DFT results

| formula | symmetry | system | method | result | experimental value |
|---|---|---|---|---|---|
| RuPtCuAl3 | Pmmm | - | DFT (PBE) | density of states within about 0.2 eV of the Fermi level 0.361 states/eV per atom | - |
| Al3PAs2 | I-4m2 | [001] axis strained by +3.6%, remaining dimensions unchanged | DFT (PBE) | mean distance to the nearest neighbour 2.468 Å; shortest distance from P to its first shell of neighbours 2.438 Å; longest distance from P to its first shell of neighbours 2.438 Å | - |
| Bi2OTeCl2 | P-4m2 | - | DFT (PBEsol) | volume 24.5 Å³/atom | - |
| tetragonal SrTiO3 | I4/mcm | - | MACE-MPA-0 (machine-learned potential) | volume 12.2 Å³/atom | volume = 11.84 Å³/atom (diffraction) |